DFT results

r²SCAN predicts that LaHSe2 (space group P21/m) has a calculated lowest direct bandgap of 2.411 eV. HSE06 predicts that In<sub>3</sub>AlAs<sub>2</sub>Sb<sub>2</sub> (space group Fmm2) has a calculated lowest direct bandgap of 0.502 eV. vdW-DF3-opt2 gives bismuth dioxide (space group C2/c) (-2.4% uniaxial strain parallel to [100]) a calculated lowest direct bandgap of 1.234 eV. In the lab, unstrained BiO2 (monoclinic, C2/c) shows an optical gap of 2.0 eV (powder, UV-Vis diffuse reflectance). DD-r²SCANH predicts that IrAsS (space group Pca21) has a calculated lowest direct bandgap of 2.857 eV. r²SCANh+SOC predicts that Cs<sub>3</sub>Li<sub>2</sub>Cl<sub>5</sub> (space group Imm2) (cell parameters taken from Cs<sub>3</sub>Li<sub>2</sub>Br<sub>5</sub>) has a calculated lowest direct bandgap of 5.868 eV. HSE06 predicts that SrCaZr<sub>2</sub>N<sub>4</sub> (space group P4mm) has a calculated lowest direct bandgap of 2.440 eV. HSE06 gives InAl<sub>5</sub>As<sub>3</sub>P<sub>3</sub> (space group P3m1) ((0001)-plane biaxial strain: -3%) a calculated lowest direct bandgap of 1.840 eV, an elastic strain energy of 23.11 meV per atom and an average in-plane normal stress (+ tensile, − compressive) of -5.695 GPa. sX-LDA gives Mg<sub>3</sub>ZnO<sub>4</sub> (space group R-3m) (+1.6% uniaxial strain parallel to [1-100]) a calculated lowest direct bandgap of 5.088 eV. HISS predicts that In<sub>5</sub>NP<sub>4</sub> (space group R3m) has a calculated lowest direct bandgap of 0.294 eV. r²SCAN0 predicts that Cd<sub>2</sub>ZnSe<sub>3</sub> (space group I-4m2) (3 GPa) has a calculated lowest direct bandgap of 2.749 eV. In the lab, Cd2ZnSe3 (alloy, P63mc) at ambient pressure shows a band gap of 1.99 eV (295 K, photoluminescence). DD-PBE0 gives In<sub>2</sub>Al<sub>2</sub>AsSb<sub>3</sub> (space group P-4m2) a calculated lowest direct bandgap of 0.688 eV. HSE12s predicts that CdPbF<sub>6</sub> (space group R-3) (cell parameters taken from ZnPbF<sub>6</sub>) has a calculated lowest direct bandgap of 4.846 eV. SCAN predicts that potassium bismuth tungstate (space group I-4) has a calculated lowest direct bandgap of 3.735 eV. evGW0@r²SCAN predicts that YSc<sub>2</sub>InN<sub>4</sub> (space group I4/mmm) (+1% uniaxial strain parallel to [110]) has a calculated lowest direct bandgap of 1.741 eV. WC predicts that ferroelectric lithium tantalate has a calculated lowest direct bandgap of 3.836 eV. Measurements on LiTaO3 (R3c) find a smallest direct gap of 4.9 eV (298 K). SCAN gives MgCdO<sub>2</sub> (space group R-3m) a calculated lowest direct bandgap of 2.421 eV. B3PW91 gives SbAsV2O8 (space group P2) a calculated lowest direct bandgap of 3.773 eV. HSE12s+SOC gives Ge<sub>3</sub>Si<sub>4</sub>C<sub>7</sub> (space group R3m) a calculated lowest direct bandgap of 4.310 eV and a hole effective mass (harmonic mean over directions) of 0.544 m0. SCAN+rVV10 predicts that HfGeN<sub>2</sub>O (space group I4mm) has a calculated lowest direct bandgap of 1.254 eV. HSE06 gives Cd4SiGeO8 (space group F-43m) (on the lattice of Zn4SiGeO8) a calculated lowest direct bandgap of 3.928 eV. PBEsol+D3(BJ) predicts that BSF (space group Amm2) has a calculated lowest direct bandgap of 2.747 eV. HSE06 gives cubic zirconium(IV) nitride ((001)-plane biaxial strain: -1%) a calculated lowest direct bandgap of 1.511 eV, an elastic strain energy of 3.008 meV per atom and an average in-plane normal stress (+ tensile, − compressive) of -4.662 GPa. As measured, unstrained Zr3N4 (cubic (c-Zr3N4), I-43d) has a band gap of 1.6 eV. M06-HF predicts that B<sub>2</sub>NP (space group Pmc2<sub>1</sub>) has a calculated lowest direct bandgap of 6.859 eV. DD-r²SCANH gives B3 beryllium sulfide ((001) in-plane biaxial strain of +3%, no out-of-plane cell relaxation) a calculated lowest direct bandgap of 7.098 eV.